Simulation summary

RuCuAl [Imma], under uniaxial strain of +1% in the [001] direction, other dimensions fixed / DFT-PBEsol / mean density of states in a window of roughly ±0.2 eV centred on E_F 0.838 states/eV per atom / spin polarisation in the vicinity of the Fermi level -17.28 % / maximum atom-resolved spin moment 0.468 μB / elastic strain energy 1.091 meV/atom / uniaxial stress (tension positive) 3.168 GPa
Mo3Ru3AgAl [Pmm2], shear strain of +1.5% between the [010] and [001] directions / MACE-MPA-0 (machine-learned potential) / elastic strain energy 0.406 meV/atom / stress in shear 0.583 GPa
Hg2MgTe3 [I4/mmm] / HSEsol / mean atomic volume 26.7 Å^3/atom
BaZnGa2 [Cmcm] / DFT-PBEsol / mean density of states in a window of roughly ±0.2 eV centred on E_F 0.345 states/eV per atom / Voigt–Reuss–Hill shear modulus 22.02 GPa / Hill-averaged Young's modulus 56.85 GPa / Poisson's ratio ν_H in the Hill approximation 0.291 / polycrystalline longitudinal elastic wave velocity v_l 3.496 km s⁻¹ / transverse acoustic velocity v_T in polycrystalline form 1.898 km s⁻¹
Sr3Cd2O5 [Immm] / MACE-MPA-0 (machine-learned potential) (remark: without LO-TO splitting) / top zone-centre optical mode 551 cm-1
Zr2CrAg [P4/mmm] / MACE-MPA-0 (machine-learned potential) (remark: doubtful: it relaxed to a cell whose proportions differ from the given one's by over 8%) / second-order elastic constant C44 33.34 GPa / Poisson's ratio ν_H in the Hill approximation 0.336 / polycrystalline longitudinal elastic wave velocity v_l 4.239 km s⁻¹ / transverse acoustic velocity v_T in polycrystalline form 2.106 km s⁻¹ / Debye temperature from elastic wave velocities 264.5 K
Ru3NiAl4 [Cmmm] / DFT-PBEsol / mean density of states in a window of roughly ±0.2 eV centred on E_F 0.530 states/eV per atom
SnW3Se5Te3 [P3m1], at the lattice parameters of VW3Se5Te3 / rVV10 / mean density of states in a window of roughly ±0.4 eV centred on E_F 0.518 states/eV per atom
Ru2In3Pb [Pmna] / rev-vdW-DF2 (remark: doubtful: it includes the strain energy of another functional's geometry) / energy per atom referenced to the Fmmm atomic arrangement -0.811 meV/atom
UPSe [P4/nmm], uniaxial [001] strain of +0.8% / DFT-PBEsol / lattice parameter a 3.818 Å / c 8.157 Å / ρ 9.720 g cm⁻³ / ⟨d_NN⟩ 2.790 Å / minimum first-shell distance around U 2.836 Å / distance from uranium to the furthest atom in its first coordination sphere 3.062 Å; vs measured: unstrained UPSe (ZrSiS type, P4/nmm): a = 3.951, c = 8.185 Å
Ge3As2Sb [C2/m], +3% equibiaxial strain in (001) / optPBE-vdW / mean atomic volume 28.1 Å^3/atom
AgAlSeSO8 [C2/m], C2/m ordered phase, 100% dissimilar pairs / DFT-PBEsol / E_form -1.38 eV/atom
BaAu2 [P6/mmm], at the lattice parameters of BaGe2 / DFT-PBEsol / mean density of states in a window of roughly ±0.2 eV centred on E_F 0.476 states/eV per atom / second-order elastic constant C11 130.7 GPa / second-order elastic constant C12 138.6 GPa / second-order elastic constant C13 41.31 GPa / second-order elastic constant C33 59.93 GPa / second-order elastic constant C44 13.42 GPa
TaV2Nb2Si10 [I4/mmm] / DFT-r2SCAN / mean density of states in a window of roughly ±0.4 eV centred on E_F 0.343 states/eV per atom
Pb4GaTaO8 [Cmmm] / DFT-r2SCAN / mean atomic volume 14.4 Å^3/atom
SrPt4Sn [F-43m], at the lattice parameters of SrAu4Sn / DFT (LDA) / mean density of states in a window of roughly ±0.2 eV centred on E_F 0.609 states/eV per atom
VTi2S2Se4 [P3m1], on the lattice of TaTi2S2Se4 / r2SCAN+D3(BJ) / magnetization M 0.12 μB per atom
RhCuF6 [C2/m], C2/m ordered phase, 100% dissimilar pairs / DFT (LDA) / mean density of states in a window of roughly ±0.4 eV centred on E_F 0.729 states/eV per atom / spin polarisation in the vicinity of the Fermi level -70.87 % / maximum atom-resolved spin moment 0.674 μB
Mn4Pd5 [I4/mmm], on the lattice of Mn4Co5 / PBEsol+DMFT / calculated band gap 0.00 eV
FeSi5 [I4/mcm] / DFT (LDA) / mean density of states in a window of roughly ±0.4 eV centred on E_F 0.494 states/eV per atom
C10H12N2 [P21/c] / HSE06+D3(BJ) / calculated minimum vertical band gap 5.042 eV / hole effective mass (harmonic mean over directions) 2.188 m_0
TaNO [C2/m], +1.6% biaxial strain in the (100) plane / DFT-HSE06 / mean atomic volume 13.6 Å^3/atom; vs measured: unstrained TaNO (C2/m): volume 13.51 Å³/atom (diffraction)
Ta4Ga3Al [Pmm2] / DFT-PBEsol / mean atomic volume 16.0 Å^3/atom
C6H4N2O [P21/c], at 2 GPa / r2SCAN+D4 / calculated minimum vertical band gap 2.602 eV